r2SCAN+rVV10 gives SnClI (Pnma) a mean electron effective mass of 0.48 m_e.

hybrid DFT (HSE06) gives NpAsS (P4/nmm) (+1.5% biaxial strain in the (001) plane, other dimensions held) a calculated band gap of 0.00 eV.

MVS gives magnesium hexafluorostannate (P-31c) a mean electron effective mass of 0.66 m_e.

PET-OMat-S (machine-learned potential) gives CoPdZrSi2 (F222) a volume of 14.8 Å³/atom.

vdW-DF-cx gives Hf2Pt2GaBi (Fdd2) a calculated band gap of 0.82 eV.

hybrid DFT (HSE06) predicts that Lu3Rh2Pt (P4/mmm) has a calculated band gap of 0.00 eV.

r2SCAN+rVV10 gives TaMoSSe3 (P3m1) a calculated band gap of 0.00 eV.

r2SCAN-L predicts that Sr4NbSb3O14 (Cm) (-1% biaxial strain in the (001) plane) has a calculated band gap of 1.17 eV.

When unstrained Ba3NiNb2O9 (P-3m1) is measured, the ordered moment is 1.81 μB (for Ni, 2 K, neutron powder diffraction). LC-ωPBE gives triple perovskite barium nickel niobate (-2.25% uniaxial strain along [11-20]) a largest spin moment on one atom of 1.741 μB.

DFT (PBEsol) predicts that PdPtFeTe6 (P312) has a net magnetic moment of 0.05 μB/atom.

MACE-MPA-0 (machine-learned potential) gives Sr3Zr2O7 (I4/mmm) a formation energy of -3.28 eV/atom.

TASK gives Ca3Ga2O6 (I4/mmm) (-2% uniaxial strain along [100]) an onset of strong absorption (10 per μm) of 6.050 eV, a reflectance at 589 nm of 8.149 %, a refractive index at 589 nm of 1.799, an extinction coefficient at 589 nm of 0.000, a refractive index at 193 nm of 2.067 and an extinction coefficient at 193 nm of 0.182.

DFT (r2SCAN) predicts that BaIrIn2 (Cmcm) (+1% biaxial strain in the (001) plane) has a calculated band gap of 0.00 eV.

DFT (PBEsol) predicts that CuCd2ScTe4 (I-42m) has a static dielectric constant of 12.6.

DFT (PBEsol) predicts that Sc3FeS6 (R-3) (spins ferromagnetic) has a density of states within about 0.4 eV of the Fermi level of 0.385 states/eV per atom, a spin polarisation near the Fermi level of -86.27 % and a largest spin moment on one atom of 1.101 μB.

DFT (r2SCAN) gives Hf2GeSiO8 (I-4) (+1% biaxial strain in the (001) plane) a lattice constant a of 4.827 Å, a lattice constant c of 10.36 Å, a density of 8.057 g/cm³, a mean distance to the nearest neighbour of 1.790 Å, a shortest distance from Si to its first shell of neighbours of 1.665 Å and a longest distance from Si to its first shell of neighbours of 1.665 Å.